We ran HSE on KNbMoO<sub>6</sub> (space group Cc) and found that its calculated band gap is 4.13 eV. When Ba<sub>2</sub>MgIrO<sub>6</sub> (space group P-3m1) is calculated with r²SCAN, the calculated band gap is 0.62 eV. We ran HSE on B<sub>22</sub>C<sub>7</sub> (space group P1) and found that its calculated band gap is 4.06 eV. In experiments on TeO3 (VF3-type rhombohedral (phase I, beta-TeO3), R-3c), the band gap is 3.25 eV (powder). We ran r²SCAN on TeO<sub>3</sub> (space group P4<sub>1</sub>2<sub>1</sub>2) and found that its calculated band gap is 1.10 eV. We ran r²SCAN on Zn<sub>3</sub>Ge<sub>3</sub>N<sub>4</sub> (space group P2<sub>1</sub>) and found that its calculated band gap is 0.00 eV. We ran r2SCAN+rVV10 on Bi<sub>2</sub>RuO<sub>5</sub> (space group R-3m) and found that its calculated band gap is 0.00 eV. When Pt<sub>3</sub>Ge<sub>5</sub> (space group P2<sub>1</sub>) is calculated with r²SCAN, the calculated band gap is 0.00 eV. We ran r2SCAN+rVV10 on AgSiTe<sub>2</sub> (space group P-1) and found that its calculated band gap is 0.46 eV. Experimentally, PdS2 (Pbca) has a band gap of 0.8 eV (powder, upper end of quoted experimental range 0.7-0.8 eV). We ran rev-vdW-DF2 on orthorhombic PdS<sub>2</sub> (space group Pbca) and found that its calculated band gap is 0.00 eV. We ran HSE on Mn(NH<sub>2</sub>)<sub>2</sub> (space group P4<sub>2</sub>/nmc) and found that its calculated band gap is 3.20 eV. Experimentally, MgTe (P63mc) has a band gap of 3.49 eV (β, wurtzite, direct). We ran r2SCAN+rVV10 on wurtzite MgTe and found that its calculated band gap is 3.15 eV. When CuHfVO<sub>5</sub> (space group P1) is calculated with r²SCAN, the calculated band gap is 0.56 eV.